Simulation summary

Within DFT (r2SCAN), HfNbCN in R3m (-1.5% [1-100] uniaxial strain) is found to have a density of states N(E) averaged over approximately EF ± 0.2 eV of 0.320 states/eV per atom, an average vF of 6.811 10⁵ m/s, an E_strained − E_unstrained of 3.721 meV atom⁻¹ and a uniaxial stress (tension positive) of -6.852 GPa.

TaNb2P3 in Cm was studied in LAK, where its density of states N(E) averaged over approximately EF ± 0.2 eV equals 0.156 states/eV per atom.

MgNb3 in Pm-3n (+1% biaxial strain in the (001) plane) was studied in DFT (PBEsol), where its density of states N(E) averaged over approximately EF ± 0.2 eV equals 1.369 states/eV per atom, its E_strained − E_unstrained equals -0.773 meV atom⁻¹ and its mean in-plane stress σ∥ (positive = tensile) equals 0.382 GPa.

Cu2NiSn in Amm2 was studied in DFT (PBE), where its density of states N(E) averaged over approximately EF ± 0.2 eV equals 0.432 states/eV per atom.

CoZnTe2 in R3m (-3% [1-100] uniaxial strain) was studied in DFT (PBEsol), where its density of states N(E) averaged over approximately EF ± 0.2 eV equals 0.707 states/eV per atom, its average vF equals 3.542 10⁵ m/s, its near-EF spin polarization equals -13.23 %, its largest local magnetic moment (spin contribution) equals 1.212 μ_B, its E_strained − E_unstrained equals 3.593 meV atom⁻¹ and its uniaxial stress (tension positive) equals -1.385 GPa.

Within DFT (r2SCAN), MgCrO3 in Pm-3m is found to have a density of states N(E) averaged over approximately EF ± 0.2 eV of 0.746 states/eV per atom, a near-EF spin polarization of 100 % and a largest local magnetic moment (spin contribution) of 1.953 μ_B.

Hf2GeSiTe2 in P-4m2 was studied in DFT (PBE) (remark: doubtful: it relaxed to a cell whose proportions differ from the given one's by over 8%), where its density of states N(E) averaged over approximately EF ± 0.2 eV equals 0.234 states/eV per atom.

Within DFT (LDA), Ge3S2Se4 in P-3m1 is found to have a density of states N(E) averaged over approximately EF ± 0.2 eV of 0.229 states/eV per atom.

LiHgSn in P6_3/mmc was studied in r2SCAN+SOC (remark: doubtful), where its density of states N(E) averaged over approximately EF ± 0.2 eV equals 0.398 states/eV per atom.

PdAu6AgIn2 in P3m1 (at p = 1 GPa) was studied in vdW-DF2 (remark: doubtful), where its density of states N(E) averaged over approximately EF ± 0.2 eV equals 0.332 states/eV per atom.

Cu2PN2Br in P-6m2 was studied in DFT (LDA), where its density of states N(E) averaged over approximately EF ± 0.2 eV equals 0.261 states/eV per atom.

Fe3Co3Si2 in R3m (-4.5% equibiaxial strain in (0001)) was studied in WC (remark: doubtful), where its density of states N(E) averaged over approximately EF ± 0.2 eV equals 0.605 states/eV per atom and its near-EF spin polarization equals -27.21 %.

Within DFT (PBEsol), GaB3As2Sb2 in P3m1 (at p = 4 GPa) is found to have a density of states N(E) averaged over approximately EF ± 0.2 eV of 0.076 states/eV per atom.

bct Sn in I4/mmm was studied in DFT (PBEsol), where its density of states N(E) averaged over approximately EF ± 0.2 eV equals 0.511 states/eV per atom, its average vF equals 15.87 10⁵ m/s, its C11 equals 61.72 GPa, its C12 equals 48.42 GPa, its C13 equals 50.65 GPa and its C33 equals 46.30 GPa.

Within DFT (PBEsol), NbRu in P4/mmm (at p = 10 GPa) (remark: doubtful: the average over energy may be far from the value at the Fermi level itself, and can even change the other way) is found to have a density of states N(E) averaged over approximately EF ± 0.2 eV of 1.117 states/eV per atom.

Rb2PbCuBr6 in Fm-3m was studied in r2SCAN+rVV10 (remark: doubtful), where its density of states N(E) averaged over approximately EF ± 0.2 eV equals 0.207 states/eV per atom.

TbTe2 in P4/nmm was studied in DFT (PBEsol), where its density of states N(E) averaged over approximately EF ± 0.2 eV equals 2.671 states/eV per atom, its near-EF spin polarization equals -94.02 % and its largest local magnetic moment (spin contribution) equals 5.653 μ_B.

CuSn2ZnO4 in P4mm (at p = 2 GPa) was studied in PBE+D3(BJ), where its density of states N(E) averaged over approximately EF ± 0.2 eV equals 0.226 states/eV per atom.

Within rSCAN, TaZr3Si3Ge in Pm (remark: doubtful: the cells may differ in a second way, such as a distortion that only some of them made, so their differences needn't come from the stated change) is found to have a density of states N(E) averaged over approximately EF ± 0.2 eV of 0.376 states/eV per atom.

Within DFT (PBE), NaLaFeTaO6 in F-43m (at p = 6 GPa) is found to have a density of states N(E) averaged over approximately EF ± 0.2 eV of 0.365 states/eV per atom, a near-EF spin polarization of -100 % and a largest local magnetic moment (spin contribution) of 0.917 μ_B.

Within DFT (PBEsol), Pb2BiNbO6 in P4/mmm (at 2 GPa) is found to have a density of states N(E) averaged over approximately EF ± 0.2 eV of 0.220 states/eV per atom.

Within MS2, NiHgAsBr in P3m1 is found to have a density of states N(E) averaged over approximately EF ± 0.2 eV of 0.314 states/eV per atom and an average vF of 5.747 10⁵ m/s.

An atomically thin sheet of TeMoO6 was studied in DFT (LDA) (remark: doubtful), where its density of states N(E) averaged over approximately EF ± 0.2 eV equals 0.172 states/eV per atom.

face-centered cubic Co (+1% [111] uniaxial strain) was studied in DFT (LDA), where its density of states N(E) averaged over approximately EF ± 0.2 eV equals 1.280 states/eV per atom, its average vF equals 3.430 10⁵ m/s, its near-EF spin polarization equals -50.82 %, its largest local magnetic moment (spin contribution) equals 1.494 μ_B, its E_strained − E_unstrained equals 1.516 meV atom⁻¹ and its uniaxial stress (tension positive) equals 4.647 GPa. Experiment gives Co (cubic close-packed (fcc), nanocrystalline, Fm-3m) an ordered moment of 1.8 μB (film, 21.6 nm, for Co, 300 K, SQUID magnetometry).

AuO2 in Fm-3m was studied in DFT (LDA), where its density of states N(E) averaged over approximately EF ± 0.2 eV equals 0.806 states/eV per atom and its average vF equals 3.332 10⁵ m/s.

AgSn in R-3m was studied in DFT (r2SCAN), where its density of states N(E) averaged over approximately EF ± 0.2 eV equals 0.305 states/eV per atom.

Within DFT (PBEsol), CoTiNi2Ge4 in Pm (under biaxial strain of +3% in the (100) plane, other dimensions fixed) is found to have a density of states N(E) averaged over approximately EF ± 0.2 eV of 0.550 states/eV per atom, an E_strained − E_unstrained of 18.67 meV atom⁻¹ and a mean in-plane stress σ∥ (positive = tensile) of 6.693 GPa.

Co3NiCu3Zn in P-6m2 was studied in LDA (VWN), where its density of states N(E) averaged over approximately EF ± 0.2 eV equals 0.871 states/eV per atom, its near-EF spin polarization equals -54.07 % and its largest local magnetic moment (spin contribution) equals 1.461 μ_B.

Cu in Fm-3m was studied in DFT (PBE), where its density of states N(E) averaged over approximately EF ± 0.2 eV equals 0.305 states/eV per atom, its average vF equals 10.87 10⁵ m/s, its Hill shear modulus equals 50.78 GPa, its Young's modulus (Voigt–Reuss–Hill average) equals 136.1 GPa, its C11 equals 176.7 GPa and its C12 equals 124.3 GPa. As measured, it has a shear modulus of 48 GPa (polycrystal, 293 K), a Young's modulus of 125 GPa (fcc, 298 K), a C11 of 168.4 GPa (cubic, single crystal, 298 K) and a C12 of 125 GPa (single crystal, 0 K).

CoPt2NiGe4 in Pm was studied in LAK, where its density of states N(E) averaged over approximately EF ± 0.2 eV equals 0.339 states/eV per atom.

Within rev-vdW-DF2, GaB4As5 in R3m is found to have a density of states N(E) averaged over approximately EF ± 0.2 eV of 0.071 states/eV per atom.

ReB4 in Immm was studied in DFT (LDA), where its density of states N(E) averaged over approximately EF ± 0.2 eV equals 0.208 states/eV per atom.